Compound & Space group & System & Method & Remark & Result & measured \\
\hline
HfZrS4 & P-3m1 & +3% biaxial strain in the (0001) plane & PBE+D3(BJ) & - & E(ε) − E(0) 18.59 meV atom⁻¹; ⟨σ$_{∥}$⟩ (tension positive) 4.452 GPa & - \\
Na$_{3}$ScCl$_{6}$ & P2$_{1}$/c, monoclinic & ε$_{biax}$ = -0.8% in the (001) plane & PBE & without LO-TO splitting & highest phonon wavenumber at q = 0 (without LO–TO splitting) 308 1/cm & - \\
SnHg4SeTe4 & R3m & - & rev-vdW-DF2 & - & electronic density of states near the Fermi level (within about 0.2 eV) 0.389 states/eV per atom & - \\
chalcopyrite silver gallium sulfide & I$\bar{4}$2d, tetragonal & ε$_{biax}$ = +2% in the (001) plane & MS2 & - & computed E$_{gap}$ 1.23 eV & unstrained AgGaS2 (I-42d): band gap 2.7 eV (300 K, thermal gap) \\
InScS$_{3}$ & P6$_{3}$/mmc, hexagonal & - & PBEsol & - & volume per atom 22.7 Å3/atom & - \\
zinc-blende boron nitride & - & ε_[111] = +1.5%, uniaxial & CHGNet 0.3.0 (machine-learned potential) & - & volume per atom 6.0 Å3/atom & unstrained BN (F-43m): volume 5.91 Å³/atom (diffraction) \\
GaIn$_{2}$BBi$_{4}$ & P3m1, trigonal & - & revPBE & - & computed E$_{gap}$ 0.00 eV & - \\
NbMoS$_{2}$Se$_{2}$ & P3m1, trigonal & ε$_{biax}$ = +0.8% in the (0001) plane & PBE+D3(BJ) & - & ε$_{⊥}$ (normal to the (0001) plane) -0.260 % & - \\